Computed values

crystal	symmetry	functional	mean atomic volume [A^3/atom]	measured
tetragonal SnGeSi2	I-42d	DFT-r2SCAN	24.1	-
double perovskite Sr2MgWO6	I4/m	r²SCAN+rVV10	12.2	-
tetragonal Au2CrAl	I4/mmm	DFT-r2SCAN	16.2	-
orthorhombic ScAl3C3	Pnma	r²SCAN+rVV10	11.5	ScAl3C3 (P63/mmc): volume = 11.68 Å³/atom (diffraction)